Simulation summary

| compound | space group | system | theory | remark | result | measured |
|---|---|---|---|---|---|---|
| CoGe2 | I4/mcm | (101) surface, 3.8 Å film | HSEsol | - | electron work function 4.84 eV | - |
| Al3PAs2 | P63mc | Ge substituting for As (site 1 of 2), 1 in 16 | PBEsol | doubtful: the moment doesn't fit the electron count, so bands are partly filled on this k-mesh | computed largest gap near EF 1.062 eV; computed HOMO-LUMO gap 0.000 eV | - |
| silver chromium oxide Ag₂CrO₂ | #164 | (101̄0) surface, 10.1 Å film | r2SCAN | - | surface energy 1.19 J/m^2 | - |
| In3GaPAs3 | P3m1 | (11-20) surface, 8.4 Å film | HSE06 | - | computed minimum direct band gap 1.902 eV | - |
| Cs₂H₂S₄Th | #2 | - | HISS | - | computed largest gap near EF 3.939 eV; computed HOMO-LUMO gap 3.939 eV | - |
| Lu₂S₂Te | #71 | (010) surface, 5.2 Å film | LDA | doubtful: it includes the strain energy of another functional's geometry | surface energy 0.48 J/m^2 | - |
| tantalum chromium carbide Ta₃CrC₄ | #123 | Mo at the Cr position (MoCr), 1 in 4 | r2SCAN | doubtful | N(E) within ~0.4 eV of EF 0.330 states/eV per atom; degree of spin polarisation around EF 12.44 %; net μ_spin per cell 6.702 μ_B; largest on-site spin moment 2.566 μ_B | - |
| rutile O₂Ti | #136 | Br at the O position (BrO), 3.12% Br | r2SCAN | - | unit-cell parameter a 4.676 Å; cell length c 2.972 Å; average distance from the impurity site to the 3 nearest atoms 2.437 Å; relative change in volume per atom 4.035 % | - |
| manganese niobium sulfide MnNb₂S₆ | #12 | - | r²SCAN+rVV10 | not the ground state | N(E) within ~0.2 eV of EF 0.269 states/eV per atom; degree of spin polarisation around EF -59.61 %; largest on-site spin moment 3.234 μ_B | - |
| Ta2VO6 | P42/mnm | (100) surface, 9.5 Å film | PBEsol+U | not the ground state | largest on-site spin moment 2.604 μ_B | - |
| copper niobium oxide Cu₃Nb₂O₈ | #2 | - | HISS | not the ground state | computed HOMO-LUMO gap 3.840 eV; largest on-site spin moment 0.792 μ_B | ordered moment 0.69 μB (triclinic, polar helicoidal magnetic phase, powder, for Cu, 1.6 K) |
| Cl₂PRh | #156 | 2D sheet, 2 layers | vdW-DF2 | doubtful | ionisation energy 7.53 eV | - |
| Pt4In | - | (100) film, about 9 Å thick ({310} on the underlying cubic axes), with Ni for the outermost Pt | PBEsol | - | computed Eg 0.00 eV | - |
| cadmium zinc oxide CdZnO₂ | #33 | (010) surface, 3.4 Å film | r²SCAN+D3(BJ)-ATM | - | computed minimum direct band gap 2.482 eV | - |
| Ag2SnSe3 | Fdd2 | - | HISS | doubtful | computed largest gap near EF 0.632 eV | Ag2SnSe3 (phase not stated): band gap 0.81 eV (293 K, photoelectric gap, photoconductivity) |
| Hf-Ta-Fe compound Hf₅TaFe₄ | #123 | (110) surface, 4.4 Å film | r2SCAN | - | N(E) within ~0.2 eV of EF 1.113 states/eV per atom | - |
| BrCl₃Cs₄ | #221 | neutral Br antisite on the Cl site (BrCl), 32-atom cell | HSE06 | - | computed largest gap near EF 5.780 eV; computed HOMO-LUMO gap 5.780 eV | - |
| Al₃As₂GaP₂ | #38 | - | HSE06 | - | unit-cell parameter a 3.945 Å; cell parameter along the b axis 7.886 Å; cell length c 11.15 Å; ρ 3.470 g/cm3; ⟨dNN⟩ 2.401 Å; average bond length from P to its 4 closest atoms 2.388 Å | - |
| calcium platinum arsenide CaPtAs | #26 | - | vdW-DF2 | - | computed Eg 0.00 eV | CaPtAs (I41md): band gap 0 eV (a metal, no gap) |
| vanadium tin oxide VSn₂O₆ | #12 | - | HSE06 | - | cell volume per atom 11.7 Å3/atom | - |
| Ge₂NY₄ | #139 | (001) surface, 15.1 Å film | TM | - | computed Eg 0.00 eV | - |
| vanadium tin sulfide VSnS₄ | #74 | (110) surface, 7.4 Å film | LDA | doubtful | magnetic moment 0.11 μB/atom | - |
| Fe6BSi2 | P31m | neutral B-on-Si antisite, 27-atom cell | r2SCAN | - | mean radial displacement of the defect's first coordination shell (positive outward) -0.123 Å; largest displacement of a host atom 0.173 Å | - |
| Ti4Nb3 | I4/mmm | - | HISS | - | N(E) within ~0.2 eV of EF 1.445 states/eV per atom | - |
| Hf-Pt-Pd compound HfPt₃Pd₄ | #71 | (010) surface, 9.9 Å film | rev-vdW-DF2 | - | N(E) within ~0.2 eV of EF 0.872 states/eV per atom | - |
| palladium thallium hydride Pd₃TlH | #221 | Ge at the Tl position (GeTl), 1 in 7 | PBEsol | - | substitution energy -0.22 eV | - |
| chromium tungsten boride CrW₅B₈ | #5 | - | BEEF-vdW | - | magnetic moment 0.05 μB/atom | - |
| Ge₂Ni₃Si₂Zr | #6 | neutral vacancy on the Ge sublattice (VGe) (10-fold site), 32-atom cell, from the pure elements | PBEsol | - | energy of formation 0.67 eV | - |
| Eu-Tl compound EuTl₃ | #221 | (111) surface, 8.2 Å film | EV93 | - | electron work function 2.86 eV | - |
| scandium nickel silicide ScNi₂Si | #194 | neutral Ni antisite on the Si site (NiSi), 32-atom cell | r2SCAN | - | mean radial displacement of the defect's first coordination shell (positive outward) 0.031 Å; largest displacement of a host atom 0.044 Å | - |
| BiBrSe | #186 | 2D sheet, 3 layers | r²SCAN+D3(BJ) | doubtful | EA 5.57 eV | - |
| hafnium carbide Hf₆C₅ | #166 | - | r2SCAN | - | N(E) within ~0.4 eV of EF 0.410 states/eV per atom | - |